DFT results

DFT-HSE06 gives pyrochlore In2Si2O7 an average volume per atom of 9.5 Å3/atom. Experiment gives In2Si2O7 (C2/m) a volume of 11.89 Å³/atom (300 K, diffraction).

HISS gives tetragonal Ti3Pd5 (space group P4/mmm, No. 123) a computed energy gap of 0.00 eV.

SCAN predicts that MgSnNi2 (space group Fm-3m) has a formation enthalpy of -0.29 eV atom⁻¹.

r2SCAN+rVV10 gives monoclinic Cd2MnI5Cl (space group Cm, No. 8) a D_calc of 5.189 g cm⁻³, a mean distance to the closest neighbouring atom of 2.792 Å, an a-axis lattice constant of 7.135 Å, a b of 12.48 Å, a lattice parameter c of 6.825 Å and a β (conventional cell) of 90.61 deg.

GW (G₀W₀@r2SCAN) predicts that cotunnite HfO2 (space group Pnma) (-2.4% biaxial strain in the (001) plane) has a computed Eg^dir of 4.829 eV. In the lab, unstrained HfO2 (phase not stated) shows a smallest direct gap of 5.9 eV.

MACE-MPA-0 (machine-learned potential) predicts that tetragonal Ca5Bi2O2 (space group P4/mmm, No. 123) has an average volume per atom of 25.1 Å3/atom.

DFT (LDA) gives orthorhombic B3As2Sb (space group Imm2, No. 44) (+1.2% biaxial strain in the (010) plane) a computed Eg^dir of 1.341 eV.

MS0 gives Mg6Tl2N (space group Fm-3m) an average volume per atom of 19.2 Å3/atom.

vdW-DF-cx gives Zr2Mo (space group C2/m) (on the lattice of Ti2Mo) a density of electronic states g(E) within roughly 0.2 eV on either side of the Fermi level of 1.157 states/eV per atom and an average Fermi velocity of 4.561 10⁵ m/s.

DFT-r2SCAN predicts that trigonal ScInN2 (space group P3m1, No. 156) (-3% uniaxial strain along [1-100]) has a strain energy of 6.090 meV per atom and a uniaxial stress (+ tensile, − compressive) of -4.119 GPa.

r2SCAN+rVV10 gives rhombohedral Nb6CN5 (space group R32, No. 155) an average volume per atom of 10.9 Å3/atom.

DFT-PBEsol predicts that tetragonal LiGaSiSe4 (space group I-4, No. 82) has an average volume per atom of 24.2 Å3/atom.

DFT-r2SCAN predicts that orthorhombic CsRbSbF5 (space group Amm2, No. 38) has a D_calc of 4.469 g cm⁻³, a mean distance to the closest neighbouring atom of 2.273 Å, an a-axis lattice constant of 6.967 Å, a b of 6.557 Å, a lattice parameter c of 14.16 Å and an average distance from Rb to its 5 nearest neighbors of 2.916 Å.

rVV10 predicts that monoclinic Sn2PtS3Se3 (space group Cm, No. 8) (+2% biaxial strain in the (001) plane, other dimensions held) has a computed energy gap of 0.43 eV.

DFT-PBEsol gives trigonal MgInP (space group P3m1, No. 156) a density of electronic states g(E) within roughly 0.2 eV on either side of the Fermi level of 0.164 states/eV per atom, an average Fermi velocity of 7.460 10⁵ m/s, a VRH shear modulus G of 23.96 GPa, a Hill Young's modulus EH of 61.62 GPa, a second-order elastic constant C11 of 92.55 GPa and a second-order elastic constant C12 of 40.39 GPa.

DFT-PBEsol predicts that orthorhombic CdZn3SeTe3 (space group Amm2, No. 38) (+1% biaxial strain in the (010) plane, other dimensions held) (remark: doubtful) has a static dielectric constant of 11.9.

r2SCAN+SOC predicts that Ti2Zr4B3C (space group C2) (on the lattice of Hf2Zr4B3C) has a density of electronic states g(E) within roughly 0.2 eV on either side of the Fermi level of 0.539 states/eV per atom.

GW (G₀W₀@HSE06) gives InSbSe3 (space group Cmc21) (+1.5% uniaxial strain along [100]) a computed energy gap of 0.72 eV. Measurements on unstrained InSbSe3 (Pnma) find a band gap of 0.92 eV (optical measurement).

DFT-r2SCAN predicts that hexagonal diamond Si (space group P63/mmc, No. 194) (-0.5% uniaxial strain along [0001]) has an average volume per atom of 20.0 Å3/atom. Experiment gives unstrained Si (Fd-3m) a volume of 20.02 Å³/atom (300 K, diffraction).

PET-OMat-S (machine-learned potential) gives tetragonal SrCu2O4 (space group I41/a, No. 88) a second-order elastic constant C44 of 47.74 GPa, a Voigt-Reuss-Hill Poisson ratio ν_VRH of 0.316, an aggregate compressional wave velocity VP of 5.679 km/s, a transverse acoustic velocity vT in polycrystalline form of 2.948 km/s and a Debye temperature from elastic constants of 424.4 K.

r2SCAN+rVV10 gives trigonal Ti2S2SeTe (space group P3m1, No. 156) a formation enthalpy of -1.34 eV atom⁻¹.

DFT-r2SCAN gives rhombohedral Y3InS6 (space group R3, No. 146) a lowest zone-center optical phonon frequency (negative if imaginary) of 81.99 1/cm, an orientationally averaged electronic relative permittivity εr,∞ of 6.083, a mean long-wavelength refractive index of 2.466 and a birefringence (ne − no) of -0.023.

DFT-HSE06 predicts that triclinic Ga6N2SbAs3 (space group P1, No. 1) has a formation enthalpy of -0.22 eV atom⁻¹.

DFT-HSE06 predicts that trigonal Sc2Cu3Zn (space group P-3m1, No. 164) has a density of electronic states g(E) within roughly 0.2 eV on either side of the Fermi level of 0.519 states/eV per atom.

DFT-HSE06 predicts that tetragonal Zr4FeCo (space group I422, No. 97) has a density of electronic states g(E) within roughly 0.4 eV on either side of the Fermi level of 0.635 states/eV per atom.

DFT-r2SCAN gives spinel CdAl2O4 (space group Fd-3m) a formation enthalpy of -2.70 eV atom⁻¹. When it is measured, the formation enthalpy is -1917 kJ/mol (298 K, Kubaschewski's thermochemical tables).

DFT-r2SCAN predicts that monoclinic LiPbBr3 (space group P21/m, No. 11) has an average volume per atom of 32.7 Å3/atom.

HSE06+D3(BJ) predicts that monoclinic Nb2SO3 (space group Pm, No. 6) has an average volume per atom of 14.1 Å3/atom.

DFT-r2SCAN gives Sb3Al2N5 (space group I-4m2) a density of electronic states g(E) within roughly 0.2 eV on either side of the Fermi level of 0.216 states/eV per atom.

DFT-HSE06 predicts that orthorhombic Ca3GeO (space group Imma, No. 74) has a computed energy gap of 0.62 eV. In the lab, it shows an optical gap of 0.8 eV (from a Tauc plot for a direct gap, at room temperature, by diffuse reflectance, on a pressed powder).

optB88-vdW predicts that orthorhombic Sc6Ir3Ni2Pd (space group Cmmm, No. 65) (remark: doubtful: it includes the strain energy of another functional's geometry) has a formation enthalpy of -0.93 eV atom⁻¹.

DFT-PBEsol gives trigonal Cs2PbF6 (space group P-3m1, No. 164) (at 1.5 GPa) a static dielectric constant of 7.0.